Calculated properties

Compound & Symmetry & System & Functional & Remark & Result & experiment \\
\hline
gamma-Ge3N4 & Fd-3m & on the r2SCAN structure & RPA & - & bulk modulus K 254 GPa & bulk modulus = 295 GPa (powder, high-pressure equation of state) \\
CsTbCdSe$_{3}$ & Cmcm, orthorhombic & - & HSE06+D3 & - & a-axis lattice constant 4.202 Å; cell length b 15.536 Å; lattice constant c 10.971 Å & a = 4.261, b = 15.832, c = 11.11 Å (153 K, diffraction, on the paper's own axes) \\
C15 NbCr$_{2}$ & Fd$\bar{3}$m, cubic & on the r2SCAN structure & RPA & - & ΔH$_{f}$ -0.1 eV atom⁻¹ & formation enthalpy = -5 kcal/mol, or -0.0723 eV/atom (298 K) \\
Ti$_{2}$GaN & P6$_{3}$/mmc, hexagonal & - & rVV10 & - & polycrystalline shear modulus G 107 GPa; polycrystalline elastic modulus E 261 GPa; orientation-averaged Poisson's ratio 0.220; elastic constant C$_{11}$ 292 GPa; elastic constant C$_{12}$ 75.3 GPa; elastic constant C$_{13}$ 97.2 GPa & - \\
ZnWO4 & P2/c & - & SCAN & - & polycrystalline shear modulus G 53.9 GPa; polycrystalline elastic modulus E 146 GPa; orientation-averaged Poisson's ratio 0.353; elastic constant C$_{11}$ 249 GPa; elastic constant C$_{12}$ 119 GPa; elastic constant C$_{13}$ 128 GPa & - \\
Aurivillius-phase SrBi$_{2}$Nb$_{2}$O$_{9}$ & Cmc2$_{1}$, orthorhombic & - & LAK & without LO-TO splitting & highest optical phonon frequency at Γ 868 cm^-1 & - \\
Ba$_{3}$ThSe$_{7}$ & Imm2, orthorhombic & on the r2SCAN+rVV10 structure & G₀W₀@HSE06 & - & calculated lowest direct bandgap 2.57 eV & - \\
Heusler Mn2VGa & Fm-3m & - & BEEF-vdW & - & a-axis lattice constant 5.838 Å & a = 5.895 Å (polycrystal, 295 K, neutron diffraction) \\